{"compound": "ordered Sn0.5Si0.5O2", "space_group": "Cmmm, no. 65", "method": "HSE06@PBE", "calculated maximum gap around the Fermi energy [eV]": 3.666, "calculated gap between the highest occupied and lowest unoccupied levels [eV]": 3.666}
{"compound": "MgZn4O5", "space_group": "R3m", "system": "neutral O vacancy (site 2 of 5), 30-atom cell", "experimental value": "Mg0.2Zn0.8O (wurtzite, P63mc): band gap = 3.58 eV (film, 300 K, UV-Vis transmittance and reflectance)", "method": "HSE06@PBE", "calculated maximum gap around the Fermi energy [eV]": 1.284, "calculated gap between the highest occupied and lowest unoccupied levels [eV]": 1.284}
{"compound": "SnHf2SiO8", "space_group": "Immm", "system": "neutral Sn-on-Hf antisite, 36-atom cell", "method": "HSE06@PBE", "calculated maximum gap around the Fermi energy [eV]": 4.054, "calculated gap between the highest occupied and lowest unoccupied levels [eV]": 4.054}
{"compound": "MgZn5O6", "space_group": "P3m1, no. 156", "method": "DFT-LDA", "calculated maximum gap around the Fermi energy [eV]": 0.998, "calculated gap between the highest occupied and lowest unoccupied levels [eV]": 0.998}
{"compound": "stishovite (SiO2)", "space_group": "P42/mnm", "system": "neutral Si vacancy, 24-atom cell", "experimental value": "undoped SiO2 (P42/mnm): optical gap = 8.75 eV (single crystal, 290 K, optical absorption threshold)", "method": "LAK", "calculated maximum gap around the Fermi energy [eV]": 6.564, "calculated gap between the highest occupied and lowest unoccupied levels [eV]": 0.000}
{"compound": "ordered Ga0.5Al0.5As0.75Sb0.25", "space_group": "C2, no. 5", "method": "HSE06@PBE", "calculated maximum gap around the Fermi energy [eV]": 1.484, "calculated gap between the highest occupied and lowest unoccupied levels [eV]": 1.484}
{"compound": "ordered W0.5Mo0.5Te2", "space_group": "P-3m1, no. 164", "method": "hybrid DFT (HSE06)", "calculated maximum gap around the Fermi energy [eV]": 1.161, "calculated gap between the highest occupied and lowest unoccupied levels [eV]": 1.161}
{"compound": "rhombohedral germanium selenide", "system": "neutral Se vacancy defect (Vac_Se), 32-atom host supercell", "experimental value": "undoped GeSe (orthorhombic, Pnma): band gap = 1.16 eV", "method": "PBE0@PBE", "calculated maximum gap around the Fermi energy [eV]": 1.341, "calculated gap between the highest occupied and lowest unoccupied levels [eV]": 1.341}
{"compound": "SnS2", "space_group": "Fd-3m", "experimental value": "SnS2 (2H, P-3m1): band gap = 2.2 eV (indirect)", "method": "PBE0@PBE", "calculated maximum gap around the Fermi energy [eV]": 2.655, "calculated gap between the highest occupied and lowest unoccupied levels [eV]": 2.655}
{"compound": "gallium arsenide (GaAs)", "space_group": "P3m1, no. 156", "system": "neutral interstitial Cu (Cu_i), 36-atom host supercell", "experimental value": "GaAs (phase not stated): band gap = 1.42 eV (approximate, undoped)", "method": "mBJ", "calculated maximum gap around the Fermi energy [eV]": 0.958, "calculated gap between the highest occupied and lowest unoccupied levels [eV]": 0.000}
{"compound": "Cd5BeS3Se3", "space_group": "P3m1", "system": "Cl substituting for S (site 1 of 3), 1 in 12", "method": "DFT-LDA", "calculated maximum gap around the Fermi energy [eV]": 0.262, "calculated gap between the highest occupied and lowest unoccupied levels [eV]": 0.000}
{"compound": "Zn2HfSnO6", "space_group": "R3, no. 146", "system": "Cd atom occupying a Zn lattice site (Cd_Zn) (site 2 of 2), 1 in every 8 substituted", "method": "DFT (r2SCAN)", "calculated maximum gap around the Fermi energy [eV]": 3.230, "calculated gap between the highest occupied and lowest unoccupied levels [eV]": 3.230}
{"compound": "LuAgV4O12", "space_group": "P-1, no. 2", "method": "PBE+U", "calculated maximum gap around the Fermi energy [eV]": 1.669, "calculated gap between the highest occupied and lowest unoccupied levels [eV]": 1.669}
{"compound": "alpha-magnesium hydride", "system": "neutral Mg vacancy defect (Vac_Mg), 48-atom host supercell", "method": "mBJ", "calculated maximum gap around the Fermi energy [eV]": 4.568, "calculated gap between the highest occupied and lowest unoccupied levels [eV]": 0.000}
{"compound": "ordered Mo0.75W0.25S2", "space_group": "Imm2, no. 44", "system": "neutral S vacancy defect (Vac_S) (site 4 of 4), 24-atom host supercell", "method": "HSE06@PBE", "calculated maximum gap around the Fermi energy [eV]": 0.908, "calculated gap between the highest occupied and lowest unoccupied levels [eV]": 0.908}
{"compound": "m-lanthanum niobate", "system": "neutral Nb self-interstitial (Nb_i), 24-atom host supercell", "experimental value": "undoped LaNbO4 (monoclinic fergusonite, C2/c): band gap = 4.35 eV (powder, UV-vis diffuse reflectance)", "method": "HSE06@PBE", "calculated maximum gap around the Fermi energy [eV]": 3.389, "calculated gap between the highest occupied and lowest unoccupied levels [eV]": 0.948, "total magnetic moment per cell [μB]": 1, "maximum local spin moment [μB]": 0.344}